strontium hafnium oxide (Cmcm) | evGW@r2SCAN | calculated electronic band gap 5.3 eV [experiment: SrHfO3 (cubic perovskite, Pm-3m): band gap = 6.1 eV]
Mg₂Al₂Se₅ (P3̄m1) | PBEsol+D3(BJ) | calculated electronic band gap 1.2 eV
V₂Tl (I4/mmm) | hybrid DFT (HSE06) | calculated electronic band gap 0.0 eV
Sr3CaRuN4 (P1) | hybrid DFT (HSE06) | calculated electronic band gap 0.6 eV
Pb₃GeTe₈ (P422) | hybrid DFT (HSE06) | calculated electronic band gap 0.0 eV
LiO (P42/mnm), -2% biaxial strain in the (001) plane | TASK | calculated electronic band gap 4.8 eV [experiment: unstrained LiO (P63/mmc): optical gap = 3.0 eV (powder, 295 K, UV/Vis diffuse reflectance)]
SrCa₄Mg (P4/mmm) | hybrid DFT (HSE06) | calculated electronic band gap 0.0 eV
ScInN2 (P4/nmm), +0.75% biaxial strain in the (001) plane | DFT (PBEsol) | calculated electronic band gap 0.4 eV
GaAl₂BP₄ (Pmm2), 1.5 GPa | hybrid DFT (HSE06) | calculated electronic band gap 1.6 eV
ZrHfPt (P4/nmm) | DFT (PBEsol) | calculated electronic band gap 0.0 eV
PtIr₂CuAl₄ (P4mm) | LDA (VWN) | calculated electronic band gap 0.0 eV
Cu₂Au₂Ag (C2/c), (001)-plane biaxial strain: +1.5%, cell clamped out of plane | HSE03 | calculated electronic band gap 0.0 eV